| formula | space group | system | method | result | experimental value |
|---|---|---|---|---|---|
| MoNbVP3 | R3 | -1.6% (0001) biaxial strain | DFT-PBEsol | density of states within about 0.2 eV of the Fermi energy 0.487 states/eV per atom; strain energy 6.523 meV atom⁻¹; ⟨σ_∥⟩ (tension positive) -4.672 GPa | - |
| AuIr4Lu | F-43m | with the lattice vectors of LuNi4Au | optB86b-vdW+SOC | density of states within about 0.2 eV of the Fermi energy 0.795 states/eV per atom | - |
| V8N | Fm-3m | - | DFT-PBEsol | density of states within about 0.2 eV of the Fermi energy 1.502 states/eV per atom | - |
| TiPtRhZn | I-4m2 | on the lattice of TiPtNiZn | DFT (LDA) | density of states within about 0.2 eV of the Fermi energy 0.408 states/eV per atom; average Fermi velocity 5.731 10⁵ m/s | - |
| ordered Ti1.5Hf0.5In | P4/mmm | - | DFT (LDA) | density of states within about 0.2 eV of the Fermi energy 0.996 states/eV per atom | - |
| TiNbMoCu | F-43m | -1% biaxial strain in the (001) plane | TM | density of states within about 0.2 eV of the Fermi energy 0.994 states/eV per atom; average Fermi velocity 3.307 10⁵ m/s | - |
| HgNaLiF6 | P312 | - | DFT-r2SCAN | density of states within about 0.2 eV of the Fermi energy 0.881 states/eV per atom | - |
| Rh5Mg | R32 | +2.4% equibiaxial strain in (0001), other strain components zero | DFT-HSE06 | density of states within about 0.2 eV of the Fermi energy 0.953 states/eV per atom; strain energy 23.29 meV atom⁻¹; ⟨σ_∥⟩ (tension positive) 10.59 GPa | - |
| L10 CoPt | P4/mmm | -1% uniaxial strain along [001] | optB88-vdW | density of states within about 0.2 eV of the Fermi energy 1.173 states/eV per atom; average Fermi velocity 3.743 10⁵ m/s; spin polarization near the Fermi level -63.60 %; maximum local spin moment 1.834 μB; strain energy 0.875 meV atom⁻¹; tension-positive uniaxial stress -2.061 GPa | CoPt (P4/mmm): ordered moment = 1.7 μB (for Co, on a powder) |
| IrBaBr6 | R-3m | - | r²SCAN+SOC | density of states within about 0.2 eV of the Fermi energy 0.668 states/eV per atom | - |
| MnSi | Pm-3m | - | optB88-vdW | density of states within about 0.2 eV of the Fermi energy 1.022 states/eV per atom; average Fermi velocity 3.809 10⁵ m/s | - |
| InSc2C | R-3m | - | DFT-r2SCAN | density of states within about 0.2 eV of the Fermi energy 0.389 states/eV per atom; average Fermi velocity 4.023 10⁵ m/s; polarization-averaged intraband plasma energy 3.737 eV; basal-plane Drude plasma energy ħω_p 4.515 eV; c-axis Drude plasma frequency 1.067 eV; directionally averaged resistivity–mean free path product 26.43 10⁻¹⁶ Ω m² | - |
| Ag3Sn | I4/mmm | - | DFT-r2SCAN | density of states within about 0.2 eV of the Fermi energy 0.277 states/eV per atom; average Fermi velocity 9.584 10⁵ m/s; polarization-averaged intraband plasma energy 7.054 eV; basal-plane Drude plasma energy ħω_p 7.243 eV; c-axis Drude plasma frequency 6.661 eV; directionally averaged resistivity–mean free path product 11.17 10⁻¹⁶ Ω m² | - |
| L21 AlCo2Ti | - | +3.6% (001) biaxial strain | DFT-r2SCAN | density of states within about 0.2 eV of the Fermi energy 0.339 states/eV per atom; average Fermi velocity 3.810 10⁵ m/s; spin polarization near the Fermi level 96.42 %; maximum local spin moment 0.852 μB; strain energy 31.19 meV atom⁻¹; ⟨σ_∥⟩ (tension positive) 10.77 GPa | unstrained AlCo2Ti (Fm-3m): ordered moment = 0.35 μB (for Co) |
| Sn3Se4Te2 | P-3m1 | uniaxial [11-20] strain of +1.6% | r²SCAN+D3(BJ)+SOC | density of states within about 0.2 eV of the Fermi energy 0.144 states/eV per atom | - |
| ZnPd2Ta3 | P4mm | with the lattice vectors of Zr3Pd2Zn | DFT (LDA) | density of states within about 0.2 eV of the Fermi energy 0.820 states/eV per atom | - |
| ZnLaGe | P4/nmm | - | DFT-r2SCAN | density of states within about 0.2 eV of the Fermi energy 0.887 states/eV per atom; polarization-averaged intraband plasma energy 3.315 eV; basal-plane Drude plasma energy ħω_p 3.865 eV; c-axis Drude plasma frequency 1.757 eV; directionally averaged resistivity–mean free path product 16.60 10⁻¹⁶ Ω m²; resistivity–mean free path product in the basal plane 13.06 10⁻¹⁶ Ω m² | - |
| tricobalt nitride | P6322 | - | PBEsol+SOC | density of states within about 0.2 eV of the Fermi energy 1.239 states/eV per atom; maximum local spin moment 0.918 μB; largest magnitude of the atomic orbital moment μ_L 0.032 μB | - |
| PtIr3 | P4/mmm | - | DFT-r2SCAN | density of states within about 0.2 eV of the Fermi energy 0.989 states/eV per atom; average Fermi velocity 5.227 10⁵ m/s; polarization-averaged intraband plasma energy 8.033 eV; basal-plane Drude plasma energy ħω_p 8.413 eV; c-axis Drude plasma frequency 7.211 eV; directionally averaged resistivity–mean free path product 4.799 10⁻¹⁶ Ω m² | - |
| ordered Mg0.5Zn0.5S0.75Te0.25 | Cmmm | with the lattice vectors of Mg2Cd2S3Te | AM05 | density of states within about 0.2 eV of the Fermi energy 0.138 states/eV per atom | - |
| ZnCuIrZr | I-4m2 | - | DFT-PBEsol | density of states within about 0.2 eV of the Fermi energy 0.499 states/eV per atom; average Fermi velocity 3.237 10⁵ m/s; Voigt–Reuss–Hill shear modulus 38.16 GPa; VRH Young's modulus 106.7 GPa; elastic constant C11 182.5 GPa; elastic constant C12 163.6 GPa | - |
| Sn2Si3C3 | Pm | -0.5% biaxial strain in the (100) plane | v2-sregTM | density of states within about 0.2 eV of the Fermi energy 0.189 states/eV per atom | - |
| Pd5PtGeSi2 | Amm2 | - | SOGGA11 | density of states within about 0.2 eV of the Fermi energy 0.215 states/eV per atom | - |
| lithium borocarbide | P-6m2 | - | DFT (LDA) | density of states within about 0.2 eV of the Fermi energy 0.050 states/eV per atom | - |